[MACE-MPA-0 (machine-learned potential)] cubic IrCoZnGa (No. 216): shear modulus (Hill average) = 67.83 GPa, Young's modulus (Hill average) = 181.9 GPa, elastic constant C11 = 244.6 GPa, elastic constant C12 = 163.7 GPa, elastic constant C44 = 95.89 GPa, Poisson's ratio (Hill average) = 0.341
[TM] tetragonal FeSb₂ (No. 140), keeping the FeBi₂ lattice: calculated band gap = 0.00 eV [observed: unstrained FeSb2 (Pnnm): band gap 0.05 eV]
[PBEsol+SOC] tetragonal FeCo₄ (No. 87): magnetic moment = 1.78 μB/atom [observed: Fe0.2Co0.8 (alloy): saturation moment per atom 1.95 μB]
[HSE06] monoclinic Cd₂Sn₂AsP₃ (No. 5): lowest optical phonon at the zone centre (negative if imaginary) = 57.59 cm⁻¹
[PET-OMAD-S (machine-learned potential)] TiNbTa4C6 (C2/m): volume = 10.8 Å³/atom
[HSE06] tetragonal YTiSb (No. 129): formation energy = -0.89 eV/atom
[LDA] hexagonal Sc₂SbSe (No. 187): volume = 21.9 Å³/atom
[optB88-vdW] trigonal Al₂CF₂ (No. 164): volume = 10.5 Å³/atom
[HSE06] tetragonal Zn₂PS₄ (No. 121), keeping the Cu₂PS₄ lattice: density of states within about 0.2 eV of the Fermi level = 0.411 states/eV per atom
[EAM (force field)] chi-WCo₃, +3% biaxial strain in (101̄0), no Poisson relaxation: lowest optical phonon at the zone centre (negative if imaginary) = 66.68 cm⁻¹
[r2SCAN] orthorhombic Ti₂Cd (No. 69): volume = 18.2 Å³/atom [observed: Ti2Cd (I4/mmm): volume 18.36 Å³/atom (diffraction)]
[r2SCAN] trigonal Ba₃HfZrSnO₉ (No. 156): formation energy = -3.26 eV/atom
[r2SCAN+D3(BJ)-ATM] hexagonal TlGaSSe (No. 186): formation energy = -0.45 eV/atom
[v2-sregTM] rhombohedral ordered InP₀.₅Sb₀.₅ (No. 160), external pressure of 3 GPa: density of states within about 0.2 eV of the Fermi level = 0.031 states/eV per atom
[r2SCAN] cubic SrSnCl₆ (No. 225): volume = 37.7 Å³/atom
[PBEsol] HfTiGe2C4 (P3m1) (remark: doubtful): electron effective mass = 0.48 m_e